[HSE06] Ag4Bi2O5 (Pnna, no. 52): calculated E_gap = 1.22 eV
[HSE06] spinel CdAl2O4 (Fd-3m, no. 227): calculated E_gap = 4.49 eV
[r²SCAN] Rb6K6WO6 (R-3, no. 148): calculated E_gap = 0.00 eV
[TASK] Zn8(NH2)8ClF7 (P1, no. 1): calculated E_gap = 5.27 eV
[r²SCAN] NH4WO3 (P-4m2, no. 115): calculated E_gap = 0.00 eV
[r²SCAN] In2ThO4 (P4/mmm, no. 123): calculated E_gap = 1.69 eV
[HSE06] LiCu3HfTiO6 (C2, no. 5): calculated E_gap = 2.84 eV
[HSE06] B12O15N2 (R32): calculated E_gap = 6.76 eV
[HSE06] Bi3SbS6 (R-3m, no. 166): calculated E_gap = 0.98 eV
[r²SCAN+rVV10] Sr2SiS4 (Fddd, no. 70): calculated E_gap = 3.04 eV [measured: Sr2SiS4 (P21/m): optical gap = 4.35 eV (roughly, the onset of absorption, at an unstated temperature, by diffuse reflectance, on a powder)]
[r²SCAN+rVV10] Cs2CdGeSe4 (C2/c, no. 15): calculated E_gap = 1.41 eV
[HSEsol] AgGeSbSe3 (Cc, no. 9): calculated E_gap = 1.04 eV
[HSE06] Cs2NaPt3IrTe6 (R-3m, no. 166): calculated E_gap = 1.63 eV
[HSE06] Ge(SO4)2 (C2/c, no. 15): calculated E_gap = 6.07 eV
[r²SCAN] Sr2Hg (Pnma, no. 62): calculated E_gap = 0.00 eV
[HSE06] CrO2 (Pbcn, no. 60): calculated E_gap = 0.00 eV
[HSE06] K5Cu2Cd4W4Te8Cl15 (R3, no. 146): calculated E_gap = 1.23 eV
[r²SCANh] Sr2Ga2O5 (Pbca): calculated E_gap = 4.66 eV
[HSE06] TlAgSc2Te4 (Cmcm, no. 63): calculated E_gap = 0.83 eV
[r²SCAN0] SrPrIO6 (P-31c) (remark: 4f levels left out): calculated E_gap = 5.88 eV
[G0W0 with spin-orbit coupling] Hg2GeTe4 (I-4): calculated E_gap = 0.60 eV [measured: band gap = 0.4 eV (polycrystal, Goldsmid-Sharp estimate from the measured Seebeck maximum)]
[HSE06] Mg3Te2Se (Imm2, no. 44): calculated E_gap = 3.02 eV
[HSE06+D3] HfZrS6 (Pm, no. 6): calculated E_gap = 1.86 eV
[HSE06] NaCoPdO4 (Imma, no. 74): calculated E_gap = 2.55 eV